## ZrTiGe2 (P-6m2)
DFT-LDA results
density of states within about 0.2 eV of the Fermi level: 0.205 states/eV per atom
mean Fermi velocity: 3.910 10⁵ m/s

## Al4CuIrRu2 (Pmmm, No. 47), (100) plane strained biaxially by +0.75%
DFT (PBE) results
longest distance from Cu to its first shell of neighbours: 3.027 Å
strain normal to the (100) plane: -0.608 %

## SrCaTi2O6 (Cmcm), +1% biaxial strain in the (001) plane
DFT (PBE) results
energy relative to the unstrained cell: 2.149 meV/atom
mean in-plane stress, positive in tension: 3.135 GPa

## B2 RuTi (Pm-3m, No. 221)
DFT (PBEsol) results
lattice constant a: 3.044 Å
density: 8.769 g/cm³
mean distance to the nearest neighbour: 2.636 Å
shortest distance from Ru to its first shell of neighbours: 2.636 Å
longest distance from Ru to its first shell of neighbours: 2.636 Å
experiment: a = 3.067 Å (B2)

## BaFeF4 (Cmc21), spins ferromagnetic
WC results
net magnetic moment: 0.67 μB per atom

## germanium monoselenide, 2D slab, +1.5% uniaxial strain along the shortest lattice vector
DFT (PBEsol) results
hole mass (harmonic mean over directions): 0.114 m_e
energy relative to the unstrained cell: 1.085 meV/atom
uniaxial stress, positive in tension: 0.646 N/m

## Ga3PAs2 (P3m1), -3% uniaxial strain along [1-100]
DFT (PBEsol) results
computed smallest direct gap: 0.625 eV

## WSSe, sheet
r2SCAN meta-GGA results
remark: doubtful
electron affinity: 4.18 eV

## L10 titanium aluminide, under 6 GPa
DFT (PBEsol) results
lowest optical phonon at the zone centre (negative if imaginary): 289.2 cm⁻¹

## MgGeN2 (P21/c), +2% biaxial strain in the (010) plane
DFT (PBE) results
remark: doubtful
hole mass (harmonic mean over directions): 0.940 m_e

## HfSnS4 (P-3m1), at 2 GPa
PBE+D3(BJ) results
mean electron effective mass: 0.43 electron masses

## B4Ge (R-3m, No. 166)
DFT (PBE) results
density of states within about 0.4 eV of the Fermi level: 0.043 states/eV per atom

## BiInSr (P6_3/mmc, No. 194)
DFT (PBE) results
volume: 34.1 Å³ per atom

## ordered BaZr0.5Ti0.5O3 (P4/mmm, No. 123)
HSE06 hybrid DFT results
computed smallest direct gap: 3.447 eV

## ordered ZnGa0.5In1.5O4 (Cm, No. 8)
DFT (PBE) results
formation energy: -1.55 eV per atom

## hexagonal GST-225
r2SCAN meta-GGA results
remark: doubtful: it includes the strain energy of another functional's geometry
formation energy: -0.06 eV per atom
experiment: formation enthalpy -96.16 kJ/mol (layered tetradymite-like, 298 K, silver-saturated, extrapolated from 455-505 K, EMF of galvanic cells)

## GeSc2SeTe3 (Imm2, No. 44), (100) plane strained biaxially by +4.5%
r2SCAN meta-GGA results
remark: doubtful
mean electron effective mass: 0.52 electron masses

## ordered Mg0.5Cd0.5Te (P3m1, No. 156), under 4 GPa
GLLB-SC results
mean electron effective mass: 0.15 electron masses

## LiNbO3-type manganese metastannate
DFT (PBEsol) results
lattice constant a: 5.368 Å
lattice constant c: 14.09 Å
density: 6.282 g/cm³
mean distance to the nearest neighbour: 2.062 Å

## ordered Zr0.5Ti0.5O2 (I-4m2, No. 119), +1.5% [001] uniaxial strain
CHGNet 0.3.0 (machine-learned potential) results
volume: 13.3 Å³ per atom

## Ga3AsSb2 (Imm2)
BLYP results
volume: 30.1 Å³ per atom

## SnMgCSe (R3m, No. 160), -1.6% [11-20] uniaxial strain
DFT (PBEsol) results
lowest optical phonon at the zone centre (negative if imaginary): 91.50 cm⁻¹

## tungsten disulphide (P6_3/mmc, No. 194), (0001) plane strained biaxially by -1%
HSE06 hybrid DFT results
computed band gap: 1.43 eV
experiment: WS2 (layered van der Waals crystal, P63/mmc): band gap 1.4 eV (300 K, ionic liquid-gated ambipolar transistor transfer curves)

## GaAlO3 (R32), +3.6% uniaxial strain along [0001]
DFT (PBE) results
energy relative to the unstrained cell: 12.15 meV/atom
uniaxial stress, positive in tension: 11.82 GPa